Simulation summary

AlZnON (P3m1) by r2SCAN+rVV10 → volume per atom 11 Å^3/atom
Co3Zr2Ge4 (Cmce), (010) facet by r2SCAN meta-GGA → surface energy γ 1.7 J m⁻²
HgNaF3 (R3c) by rev-vdW-DF2 → net magnetization 0.0 μB/atom
Mg2Sc6N (Fm-3m) by linear response in r2SCAN → dimensionless e-ph coupling constant 0.19
monoclinic MoY2O6 by r2SCAN0 → volume per atom 13 Å^3/atom [measured: volume 12.70 Å³/atom (diffraction)]
Cu3In (P63/mmc) by r2SCAN, for the best-conducting or the mean polarisation (remark: above a zero of ε1 at 2.44 eV that is too damped to count) → ħω_p of the lowest plasmon (most conductive polarisation or polarisation average) 12.61 eV
zinc-blende beryllium polonide by phonons at Γ and the response to a field (r2SCAN) → AMSET input static dielectric constant ε0 9.7, effective phonon energy for polar optical scattering 57 meV
MnWB2 (Amm2) by r2SCAN meta-GGA → largest local moment 2.60 μ_B, magnetic polarization J 0.00 T, absolute spin polarisation at the Fermi level 0.00 %, E(lowest non-FM order) − E(FM) -53 meV per magnetic atom